compound  symmetry  system  experimental value  method  remark  result
monoclinic Mg(VO)2(PO4)2  #14  -  -  r2SCAN+U  -  volume per atom 11.3 A^3/atom
monoclinic CuMoO4  #8  -  -  r2SCAN  -  frequency of the lowest-lying optical mode 104 1/cm
Cu3VTe4  I-4c2  -  -  r2SCAN  -  mass per unit volume 6.02 g/cm^3; decomposition energy (negative if stable) 60 meV/atom; cohesive energy 3.42 eV atom⁻¹
AlSb(BO3)2  C2  -  -  rev-vdW-DF2  -  mass per unit volume 3.41 g/cm^3; decomposition energy (negative if stable) 25 meV/atom
rhombohedral Na3Sc2Se3  #166  spin-orbit: if heavy  -  r2SCAN  -  phonon-limited resistivity along the most conductive direction at 300 K 17.32 μΩ·cm; resistivity anisotropy ρ_max/ρ_min 11.98; r2SCAN Ziman electron-phonon resistivity at 77 K, SOC-corrected where applicable 4.01 μΩ·cm; temperature coefficient of the phonon-limited resistivity at 300 K (r2SCAN, with any spin-orbit correction) 0.359 % per K; r2SCAN Drude scattering time τ of electrons at 300 K, including any SOC correction 19.1 fs; ħω_p (r2SCAN, incl. any SOC correction) 3.21 eV
monoclinic Cu2ZnGeTe4  #7  temperature: 600, bands: hse06, carriers: holes, doping: 19  -  strained cells' stresses (r2SCAN+rVV10)  -  longitudinal modulus C_L as entered in AMSET 93 GPa
tetragonal Ag2CdSnTe4  #82  temperature: 600, bands: hse06, carriers: electrons, doping: 19  -  AMSET without the carriers' screening of phonons (r2SCAN's bands fitted to HSE06's, with spin-orbit coupling)  -  fraction of electron scattering due to polar phonons in the pure crystal at 600 K 92 %; electron POP scattering rate at 600 K (undoped crystal) 23.9 per ps; n-type Seebeck coefficient S (10¹⁹ cm⁻³, 600 K, AMSET) -131 μV K⁻¹
Zn2SiO4-III  Pnma  -  Zn2SiO4 (R-3): volume = 12.46 Å³/atom (diffraction)  r2SCAN  -  volume per atom 12.4 A^3/atom
Y4ZrRuRhN  I4mm  -  -  r2SCAN  the magnetic order is undecided  total magnetic moment per atom 0.00 Bohr magnetons per atom
LiVO2  Cmc21  -  -  r2SCAN+U  -  largest site-resolved magnetic moment 1.46 Bohr magnetons; J_s 0.00 T; energetic preference for ferromagnetism over the lowest-lying alternative ordering -59 meV per magnetic atom
monoclinic MgCrCo2P2  #11  -  -  r2SCAN  -  mass per unit volume 5.83 g/cm^3; decomposition energy (negative if stable) 22 meV/atom; cohesive energy 4.14 eV atom⁻¹; electronic density of states at the Fermi level N(E_F) 0.39 per eV per atom
orthorhombic WMoAl2B2(001) surface  #38  -  -  r2SCAN  -  surface energy γ 2.05 J/m^2
orthorhombic MgGe3N4  #19  gap: HSE06, wavelength: 248, period: 100, width: 30, height: 150  -  Meep, on r2SCAN+rVV10 with the gap of HSE06  -  polarization extinction ratio (PER) of the wire grid at 248 nm 18.2 dB; wire grid polarizer transmission (248 nm) 55 %
trigonal WMo3As8Te8  #156  -  -  HSE06  -  theoretical band gap 1.02 eV
BiRhSe  P213  temperature: 600, bands: hse06, carriers: electrons, doping: 19  -  r2SCAN's bands fitted to HSE06's (with spin-orbit coupling)  -  HSE06+SOC band gap of the bands used 0.55 eV
trigonal MgMn2Se2S  #156  -  -  r2SCAN  -  theoretical band gap 2.18 eV
rhombohedral Sc2TeS  #160  -  -  r2SCAN  only rough, in a semimetal  ω_p,mid/ω_p,max (principal values) 1
B6TeO12  Pnnm  (001) surface  -  r2SCAN  may be polar  surface energy γ 0.97 J/m^2
AlSiS3  P-31m  -  -  r2SCAN+rVV10 with the gap of HSE06, with independent particles  -  largest principal value of the long-wavelength refractive index n_∞ 2.55; oscillator energy in the single-oscillator model of refractive index dispersion 6.5 eV
rhombohedral GaGeAsSe  #160  -  -  r2SCAN+rVV10  -  E_f -0.36 eV atom⁻¹
tetragonal Au2In3Ga  #115  -  -  r2SCAN  -  √⟨v_F²⟩ 12.37 10⁵ m/s; plasma energy along the a direction 7.24 eV; b-axis plasma frequency 7.24 eV; ħω_p,c 7.19 eV
cubic La3BiO  #221  -  -  r2SCAN+rVV10  -  theoretical band gap 0.00 eV
rhombohedral HgAsP  #160  -  -  an optimally tuned hybrid with spin-orbit coupling  -  theoretical band gap 0.91 eV
monoclinic Mg2In4Se3S5  #8  -  -  DD-r2SCANH with spin-orbit coupling  -  theoretical band gap 1.80 eV
orthorhombic NaBi4Mg2O4F9  #36  -  -  HSE06  -  theoretical band gap 4.50 eV
orthorhombic LiAgIn2Te4  #17  -  -  r2SCAN  -  E_f -0.58 eV atom⁻¹
monoclinic HfWTe2  #11  -  -  vdW-DF3-opt2  -  volume per atom 24.8 A^3/atom
SrTcO3  Pm-3m  double counting: following, kelvin: 600  -  r2SCAN+DMFT at 600 K with no U on the anions, paramagnetic  -  paramagnetic DMFT band gap 0.0 eV
orthorhombic Fe5B6  #65  -  -  r2SCAN  -  volume per atom 7.9 A^3/atom
orthorhombic CaMgNH  #59  -  -  r2SCAN  -  E_f -0.88 eV atom⁻¹
orthorhombic PdSe2  #61  -  -  r2SCAN with the gap of HSE06, with independent particles  -  film k at 248 nm 1.53; n (film, λ = 248 nm) 2.13
monoclinic Ge7P16Se7  #6  -  -  HSE06  -  theoretical E_g (direct) 0.84 eV